Calculated properties

| Crystal | Symmetry | System | Method | Remark | Result | lab value |
|---|---|---|---|---|---|---|
| monoclinic AgF6Rb2Tl | C2/m | +2% uniaxial deformation along [100] | DFT (PBEsol) | - | mean atomic volume 18.0 Å^3/atom | - |
| Co6Cu3AlIn2 | C2/m | - | r2SCAN meta-GGA | doubtful | mean atomic volume 12.9 Å^3/atom | - |
| trigonal Ag3FrS2 | P-3m1 | - | vdW-DF2 | doubtful: it relaxed to a cell whose proportions differ from the given one's by over 8% | harmonic average of the effective mass of holes over crystal directions 0.799 mₑ; Hill-averaged shear modulus G_H 5.31 GPa; polycrystalline Young's modulus (Hill) 13.78 GPa; elastic modulus C11 23.46 GPa; elastic modulus C12 10.15 GPa | - |
| orthorhombic Li2O3Ta | Immm | - | MACE-MPA-0 (machine-learned potential) | - | lowest optical phonon frequency at Γ (imaginary shown as negative) 164.6 cm-1 | - |
| rhombohedral In4P4SeZn | R3m | - | HSE06 hybrid DFT | - | theoretical electronic band gap 1.36 eV | - |
| monoclinic As2Nb | C2/m | (001) in-plane biaxial strain of +2.4% | HSE06 hybrid DFT | - | mean atomic volume 18.3 Å^3/atom | unstrained As2Nb (C2/m): volume = 18.01 Å³/atom (295 K, diffraction) |
| monoclinic S2Se3Te3W4 | Pm | - | DFT-LDA | - | electron band mass 0.45 mₑ | - |
| tetragonal BrCl5Cs2Ru | I4mm | +1.5% axial strain along [100] at fixed cross-section | DFT (PBEsol) | - | total magnetic moment per atom 0.22 μ_B/atom | - |
| orthorhombic NbSe8W3 | Pmm2 | - | rev-vdW-DF2 | - | mean atomic volume 20.9 Å^3/atom | - |
| cubic GaLi2Rh | F-43m | (001) in-plane biaxial strain of +2.4% | DFT (PBEsol) | - | lowest optical phonon frequency at Γ (imaginary shown as negative) 169.4 cm-1 | - |
| orthorhombic Al4BaS8Sr | C222 | (100) in-plane biaxial strain of -1% | PET-MAD-S 1.6 (machine-learned potential) | - | mean atomic volume 24.4 Å^3/atom | - |
| cubic NaNdO6Ta2 | Fm-3m | - | MACE-MPA-0 (machine-learned potential) | - | mean atomic volume 12.9 Å^3/atom | - |